With r2SCANh, we obtain for Ba1 Hg1 O2 (No. 166) a calculated band gap E_g of 3.71 eV.
With AM05, we obtain for C2 Si1 Zr1 (No. 156) a calculated band gap E_g of 0.84 eV.
Calculations on RbKBr2 (P4/mmm) with DFT-HSE06 yield a calculated band gap E_g of 5.60 eV.
Calculations on fcc copper ([111] axis strained by +3%, remaining dimensions unchanged) with DFT-r2SCAN yield a calculated band gap E_g of 0.00 eV. When unstrained Cu (Fm-3m) is measured, the band gap is 0 eV (a metal, no gap).
With DFT-r2SCAN, we obtain for bcc elemental lithium (external pressure of 2 GPa) a calculated band gap E_g of 0.00 eV. As measured, Li (bcc, Im-3m) at ambient pressure has a band gap of 0 eV (a metal, no gap).
Calculations on molybdenum dihydride (No. 139) (lattice parameters set to TiH2 values) with DFT-PBEsol yield a calculated band gap E_g of 0.00 eV.
Calculations on SrIr2 (Fd-3m) (+3% biaxial strain in the (001) plane) with DFT (LDA) yield a calculated band gap E_g of 0.00 eV. As measured, unstrained SrIr2 (Fd-3m) has a band gap of 0 eV (a metal, no gap).
With DFT (LDA), we obtain for As1 Na1 Zn1 (No. 129) a calculated band gap E_g of 0.46 eV.
Calculations on Mg2 S4 Si1 (No. 227) with HSEsol yield a calculated band gap E_g of 2.18 eV.
With GW (G0W0 from PBE), we obtain for antifluorite Li2S (Fm-3m) a calculated band gap E_g of 5.11 eV.
Calculations on tetrabromostannane (No. 139) with DFT (LDA) yield a calculated band gap E_g of 0.00 eV.
With DFT-PBEsol, we obtain for rutile iridium(IV) oxide ((100) in-plane biaxial strain of -2.25%, no out-of-plane cell relaxation) a calculated band gap E_g of 0.00 eV. Measurements on unstrained IrO2 (rutile, P42/mnm) find a band gap of 0 eV (metallic, no gap).